First-principles data

Formula  Symmetry  Case  Functional  Average volume per atom [Å3/atom]  experiment
rhombohedral TaLiO$_3$  No. 148  ordering with R3 symmetry, 57% of pairs unlike  DFT (PBE)  15  TaLiO3 (R3c): volume 10.57 Å³/atom (293 K, diffraction)
orthorhombic ordered Hf$_{0.5}$Zr$_{0.25}$Ti$_{0.25}$O$_2$  No. 21  uniaxial strain ε = -0.8% along [001]  DFT (PBEsol)  13  -
orthorhombic TiWO$_4$  No. 65  uniaxial strain ε = +3.6% along [100]  DFT (PBE)  11  -
trigonal ordered WS$_{0.5}$Se$_{1.5}$  No. 156  -  optB88-vdW  21  -
rhombohedral double perovskite TaBiBa$_2$O$_6$  -  -  DFT (PBEsol)  16  -
pyrite-type FeTe$_2$  No. 205  -  rev-vdW-DF2  20  FeTe2 (Pnnm): volume 21.44 Å³/atom (diffraction)
monoclinic ordered Sn$_{0.875}$Si$_{0.125}$  No. 8  -  DFT (PBEsol)  33  -
hexagonal Fe$_6$ZrGe$_6$  No. 191  ε$_{biax}$ = +1.2% in the (11-20) plane  DFT (r2SCAN)  14  unstrained Fe6ZrGe6 (P6/mmm): volume 13.59 Å³/atom (diffraction)
LiCaGaAs2  P3m1  -3.6% biaxial strain in the (0001) plane  DFT (PBEsol)  20  -
trigonal AlIn$_2$As$_3$  No. 156  -  DFT (PBEsol)  26  -
hexagonal NbTiN$_2$  No. 187  at 4 GPa  DFT (r2SCAN)  10  -
GeSi2O6  C2  +1.6% biaxial strain in the (100) plane  DFT (PBEsol)  13  -
orthorhombic ordered Sn$_{0.25}$Ge$_{0.75}$O$_2$  No. 65  uniaxial strain ε = -4.5% along [001]  PET-MAD-S 1.6 (machine-learned potential)  10  -
rhombohedral Sb$_2$S$_3$  No. 166  -  SevenNet-0+D3(BJ) (machine-learned potential)  24  Sb2S3 (Pnma): volume 24.41 Å³/atom (diffraction)
BiInO2Se  P2/m  at 10 GPa  DFT (PBEsol)  17  -
rhombohedral HfAl$_2$SrO$_6$  No. 155  -  DFT (PBE)  10  -
monoclinic Cu$_3$Ni  No. 12  -  EAM (force field)  12  -
orthorhombic ordered Rb$_{0.5}$Li$_{0.5}$TaO$_3$  No. 25  uniaxial strain ε = +2% along [100]  PET-OMAD-S (machine-learned potential)  13  -
Al7N2P3As2  Imm2  +1% uniaxial strain along [001]  PET-OMat-S (machine-learned potential)  18  -
orthorhombic ordered Sn$_{0.75}$Ge$_{0.25}$O$_2$  No. 71  uniaxial strain ε = -0.75% along [010]  rigid-ion Morse (force field)  11  -
TaVSe5  Pm  -  PET-OMAD-S+D3(BJ) (machine-learned potential)  25  -
fluorite-type GeO$_2$  -  -  DFT (r2SCAN)  9  GeO2 (P42/mnm): volume 9.23 Å³/atom (diffraction)
orthorhombic ordered In$_{0.5}$Al$_{0.5}$P$_{0.75}$Sb$_{0.25}$  No. 35  P2 site ordering  DFT (PBEsol)  25  -
monoclinic AlGa$_3$In$_2$N$_6$  No. 8  ε$_{biax}$ = -1.2% in the (100) plane  GFN1-xTB (tight binding)  14  -